## α-Ta2C (space group P-3m1), (10-10) surface, 13.5 Å film
PET-MAD-S 1.6 (machine-learned potential) results
γ_surf: 3.80 J m⁻²

## fcc nickel
r2SCAN+rVV10 results
DOS spin polarization near EF: -77.05 %
maximum atom-resolved spin moment: 0.803 μ_B
experiment: ordered moment 0.62 μB (for Ni, neutron scattering)

## Zr2BC (space group R-3m, no. 166)
AM05 results
bulk modulus K: 200 GPa

## RbPb2AsBr2 (space group P-6m2, no. 187)
optB88-vdW results
remark: doubtful: the gap is so narrow that the bands may be inverted
electron effective mass: 0.15 m0

## VSnSe4 (space group P2/m, no. 10), isolated sheet, 1-layer slab
LDA results
net spin moment: 0.14 Bohr magnetons per atom

## rutile GeO2 (space group P42/mnm), (110) surface, 9.4 Å film
HSE06@PBE results
IP: 9.02 eV

## ordered Hf0.5Ti0.5Si (space group P21/m, no. 11), substitutional scandium impurity at the hafnium site, 12.5% Sc-doped, at a (001) biaxial strain of -0.8% (ordered structure's axes)
PBEsol results
lattice parameter a: 5.057 angstrom
cell parameter along the b axis: 3.655 angstrom
c: 6.738 angstrom
mean dopant-site bond length (CN = 7): 2.682 angstrom
per-atom volume change ΔV/V0: 0.251 %

## Al6PAs3Sb2 (space group Pmm2, no. 25), neutral arsenic vacancy (site 2 of 3), supercell size: 24 atoms, reference: pure elements
LDA results
E_form: 3.40 eV

## bismuth-I(10-11) surface, film thickness 11.3 Å
PET-MAD-S 1.6 (machine-learned potential) results
γ_surf: 0.35 J m⁻²
experiment: Bi (phase not stated): mean surface energy 0.501 J/m² (509 to 518 K)

## ordered In0.75Ga0.25Se (space group P3m1, no. 156), neutral gallium vacancy, 32-atom host supercell
PBE+D3(BJ) results
average outward breathing displacement of the defect's nearest neighbours: -0.538 angstrom
largest displacement of a host atom: 1.181 angstrom

## TiWGe(10-10) surface (space group P-62m, no. 189), film thickness 18.2 Å
PBE results
calculated energy gap: 0.00 eV

## ordered BiSbSe0.5Te2.5, neutral bismuth vacancy in a sheet, supercell size: 20 atoms, reference: pure elements
LDA results
remark: doubtful: it includes the strain energy of another functional's geometry
E_form: 2.14 eV

## CaCrO4 (space group I41/amd), (110) surface, 10.4 Å film
MS2 results
remark: doubtful
calculated energy gap: 2.32 eV

## Li4CaCdGe2 (space group R-3m, no. 166), substitutional indium impurity at the calcium site, 1 of 4 replaced
PBEsol results
remark: doubtful: it includes the strain energy of another functional's geometry
ΔE_sub: 0.63 eV

## PdZnAl6 (space group Pmmm, no. 47), neutral oxygen interstitial, 32-atom host supercell
PBEsol results
density of electronic states g(E) within roughly 0.4 eV on either side of the Fermi level: 0.342 states/eV per atom

## ordered GaP0.2As0.8(11-20) surface (space group R3m, no. 160), film thickness 6.0 Å
PBEsol results
γ_surf: 0.75 J m⁻²

## ordered Si0.5Ge0.5(11-20) surface (space group R-3m, no. 166), H-terminated 3.9 Å slab
HSE06@PBE results
electron affinity χ: 2.57 eV

## RbLaAu4O8 (space group I-4), neutral O vacancy (site 2 of 2), 28-atom cell, from the pure elements
PBE+D3 results
remark: doubtful: it includes the strain energy of another functional's geometry
E_form: 1.68 eV

## TaTi3Si4 (space group Pmmm, no. 47), substitutional scandium impurity at the titanium site (site 2 of 3), 1 of 12 replaced
PET-OMAD-S (machine-learned potential) results
ΔE_sub: 0.29 eV

## AlInCO (space group P3m1, no. 156)
MACE-MPA-0 (machine-learned potential) results
softest optical mode frequency at q = 0 (negative if unstable): -48.09 1/cm

## LuScTa2O8 (space group P2, no. 3), substitutional niobium impurity at the tantalum site (site 1 of 2), 1 of 4 replaced
PBE results
calculated largest Eg near the Fermi energy: 3.757 eV
calculated electronic gap between occupied and empty levels: 3.757 eV

## ZnSnO3 (zinc metastannate) (space group C2/m, no. 12)
SevenNet-l3i5 (machine-learned potential) results
remark: without LO-TO splitting
highest Γ-point phonon frequency: 648 1/cm

## Ta5NbN6(10-10) surface (space group P-62m, no. 189), film thickness 4.5 Å
PBEsol results
electron work function: 4.60 eV

## ordered Cd0.6Hg0.2Zn0.2Te(010) surface (space group Cm, no. 8), film thickness 6.8 Å
PBE+D3(BJ) results
calculated minimum direct band gap: 1.423 eV